compound, space group, functional, remark, result, experiment
Y4Co3Pt, P4/mmm, HSE06 hybrid DFT, -, density of states within about 0.2 eV of the Fermi energy 0.354 states/eV per atom; spin polarisation near the Fermi level 23.48 %; highest spin moment of any atom 1.678 Bohr magnetons, -
Zr3NbCN3, P4/mmm, r2SCAN meta-GGA, -, density of states within about 0.2 eV of the Fermi energy 0.352 states/eV per atom, -
Cu2HgSiSTe3, "Cm, #8", r2SCAN meta-GGA, doubtful: the gap is so narrow that the bands may be inverted, harmonic average of the effective mass of holes over crystal directions 0.205 m_0, -
fergusonite YNbO4, -, HSE06 hybrid DFT, -, average volume per atom 12.2 A^3/atom, volume = 12.36 Å³/atom (diffraction)